CS14 in No. 166, under an applied pressure of 1.5 GPa; r2SCAN+D4; cell volume per atom: 23 Å³ per atom; vs measured: CS14 (R-3m) at ambient pressure: volume = 25.30 Å³/atom (diffraction)
Ag3Cu in No. 59; HISS; cell volume per atom: 16 Å³ per atom
Al9In3N2 in No. 164; HSEsol; cell volume per atom: 17 Å³ per atom
BrI in No. 63; optPBE-vdW (remark: doubtful: it relaxed to a cell whose proportions differ from the given one's by over 8%); cell volume per atom: 39 Å³ per atom
LaGeTaO6 in P42nm; SevenNet-0 (machine-learned potential); cell volume per atom: 13 Å³ per atom
Ir2Tl5 in No. 15; PBEsol; cell volume per atom: 23 Å³ per atom
YNi4B in P6/mmm; SevenNet-0 (machine-learned potential); cell volume per atom: 12 Å³ per atom
C3H20Cl2N2O5Pt in No. 2, under an applied pressure of 1.5 GPa; rVV10; cell volume per atom: 8 Å³ per atom; vs measured: C3H20Cl2N2O5Pt (P-1) at ambient pressure: volume = 9.32 Å³/atom (150 K, diffraction)
C6H17BiN2O5 in No. 2; HSE06+D3; cell volume per atom: 9 Å³ per atom
Co2P2O7 in No. 14; PBEsol; cell volume per atom: 11 Å³ per atom; vs measured: volume = 10.99 Å³/atom (173 K, diffraction)
CaMn2O5 in No. 59, +1% [001] uniaxial strain; r²SCAN; cell volume per atom: 10 Å³ per atom
C14H12Cl6Si2 in No. 2, under an applied pressure of 0.5 GPa; rVV10; cell volume per atom: 13 Å³ per atom; vs measured: C14H12Cl6Si2 (P-1) at ambient pressure: volume = 13.78 Å³/atom (293 K, diffraction)
ZnCd3SeTe3 in No. 38; HSE06; cell volume per atom: 32 Å³ per atom
Fe9Co2Ni in No. 123; PBEsol; cell volume per atom: 11 Å³ per atom
Rb2LaYO4 in No. 10; PBEsol; cell volume per atom: 18 Å³ per atom
NbIrCuAl in No. 215; r²SCAN; cell volume per atom: 15 Å³ per atom
RhNi3Ag2 in No. 38; PBEsol; cell volume per atom: 13 Å³ per atom
TlVN2 in Fd-3m; B3LYP; cell volume per atom: 18 Å³ per atom
Mn2PtNiN in No. 123, under an applied pressure of 10 GPa; r²SCAN; cell volume per atom: 11 Å³ per atom
Mg3S2Te in No. 71; B3PW91; cell volume per atom: 21 Å³ per atom
Cs2NaScCl6 double perovskite; MACE-MPA-0 (machine-learned potential); cell volume per atom: 30 Å³ per atom
SnB2VO6 in R-3, -2.4% uniaxial strain along [0001]; SevenNet-l3i5 (machine-learned potential); cell volume per atom: 11 Å³ per atom
VRh8 in I4/mmm, at 9 GPa; r²SCAN; cell volume per atom: 13 Å³ per atom
Ti2MnNi2CoAl2 in No. 115; HISS; cell volume per atom: 12 Å³ per atom
CrPt4 in No. 87; PBEsol (remark: not the ground state); cell volume per atom: 14 Å³ per atom
CaMnO3 in Pm-3m; optB88-vdW (remark: not the ground state); cell volume per atom: 11 Å³ per atom
Cl in No. 61, under an applied pressure of 8 GPa; LDA; cell volume per atom: 18 Å³ per atom; vs measured: Cl (Cmce) at ambient pressure: volume = 28.86 Å³/atom (113 K, diffraction)
Ta2Mn in No. 139; LAK; cell volume per atom: 16 Å³ per atom
SnSe in No. 166; optPBE-vdW; cell volume per atom: 31 Å³ per atom; vs measured: SnSe (Fm-3m): volume = 27.27 Å³/atom (diffraction)
A15 W; GFN1-xTB (tight binding); cell volume per atom: 18 Å³ per atom; vs measured: volume = 16.42 Å³/atom (diffraction)
Ni4InSn2Sb in No. 25; r²SCAN; cell volume per atom: 16 Å³ per atom
TaW2S2Se4 in No. 156, under an applied pressure of 1 GPa; HSE06+D3(BJ); cell volume per atom: 19 Å³ per atom